| formula | symmetry | system | functional | remark | result | measured |
|---|---|---|---|---|---|---|
| HCrO2 | Pmn21 | - | r2SCAN+rVV10 | not the ground state; doubtful: it includes the strain energy of another functional's geometry | heat of formation -1.98 eV per atom | Cr2O3(H2O) (phase not stated): formation enthalpy -358 kcal/mol (298 K) |
| tetragonal Ga2O3 | P-4m2 | - | r²SCAN | - | average DOS within approximately ±0.2 eV of the Fermi level 0.113 states/eV per atom | - |
| orthorhombic GaB3P4 | Imm2 | P = 3 GPa | r2SCAN+rVV10 | - | calculated band gap 0.00 eV | - |
| zinc-blende InP | F-43m | uniaxial [110] strain of -1% | GW (G0W0@PBE) | - | calculated minimum direct energy gap 1.254 eV | unstrained InP (F-43m): band gap 1.35 eV (300 K) |
| MnCoPtPd | Pmmm | - | DFT-LDA | - | volume per atom 12.7 A^3/atom | - |
| tetragonal La2MgO4 | I4/mmm | - | MACE-MPA-0+D3(BJ) (machine-learned potential) | - | volume per atom 13.4 A^3/atom | - |
| rhombohedral InNaO2 | R-3m | cell parameters taken from AgInO2 | WC | - | calculated minimum direct energy gap 1.096 eV | unstrained InNaO2 (rhombohedral delafossite, R-3m): band gap 3.9 eV (powder, diffuse reflectance spectroscopy) |
| tetragonal SnHf2SiO8 | I-4m2 | - | GGA-PBE | - | conduction-band effective mass 0.58 mₑ | - |
| tetragonal GaRu3 | I4/mmm | - | GGA-PBEsol | - | D_calc 11.46 g/cm³; mean nearest-neighbour (NN) spacing 2.621 angstrom; unit cell dimension a 3.706 angstrom; c-axis lattice parameter 7.865 angstrom; Ru-site bond length averaged over the 12 nearest neighbours 2.675 angstrom | - |
| trigonal YScO3 | P3m1 | - | HSEsol | - | calculated band gap 5.33 eV | YScO3 (amorphous): band gap 6.0 eV (film) |
| In2Ga4AlP7 | Imm2 | - | GFN1-xTB (tight binding) | without LO-TO splitting | highest phonon wavenumber at q = 0 (without LO–TO splitting) 395 1/cm | - |
| Ca2HfZrO6 | Fm-3m | - | HSE | - | calculated band gap 5.10 eV | - |
| Zn5Se4Te | I-4m2 | - | GGA-PBEsol | - | volume per atom 23.4 A^3/atom | - |
| cubic PtW3 | Pm-3m | - | GGA-PBE | doubtful: it includes the strain energy of another functional's geometry | heat of formation 0.01 eV per atom | - |
| orthorhombic ZnCd2STe2 | Imm2 | -1% isotropic strain within the (001) plane | HSE06@PBE | - | calculated band gap 1.47 eV | - |
| IrPtSi2 | Pmn21 | - | PET-OMat-S (machine-learned potential) | - | min. optical phonon freq. at Γ (imag. as negative) 59.37 1/cm | - |
| tetragonal Ti2CaSr2O7 | I4mm | - | GGA-PBE | - | heat of formation -3.11 eV per atom | - |
| tetragonal CuO | P42/mmc | - | GGA-PBE | - | average DOS within approximately ±0.2 eV of the Fermi level 0.563 states/eV per atom; mean magnitude of the group velocity on the Fermi surface 2.915 10⁵ m/s | - |
| CuInS2 | - | sheet | GGA-PBE | - | heat of formation -0.27 eV per atom | - |
| WPF | P-6m2 | - | DFT-LDA | - | average DOS within approximately ±0.2 eV of the Fermi level 0.855 states/eV per atom | - |
| orthorhombic Cr2WB3 | Amm2 | - | GGA-PBEsol | - | unit cell dimension a 8.873 angstrom; lattice parameter b 3.008 angstrom; c-axis lattice parameter 8.031 angstrom; D_calc 9.926 g/cm³; mean nearest-neighbour (NN) spacing 1.987 angstrom; minimum first-shell distance around B 1.747 angstrom | - |
| L10 CuNi | - | -1.6% isotropic strain within the (001) plane | r²SCAN | - | mean magnitude of the group velocity on the Fermi surface 3.388 10⁵ m/s; strain energy per atom 3.304 meV per atom; mean in-plane stress σ_∥ (positive = tensile) -3.492 GPa | - |
| Nb3Mo | Fm-3m | - | GGA-PBE | - | unit cell dimension a 6.526 angstrom; D_calc 8.956 g/cm³; mean nearest-neighbour (NN) spacing 2.826 angstrom | - |
| cubic perovskite HfSrO3 | - | - | GW (G0W0@PBEsol) | - | calculated band gap 5.50 eV | band gap 6.1 eV (cubic perovskite) |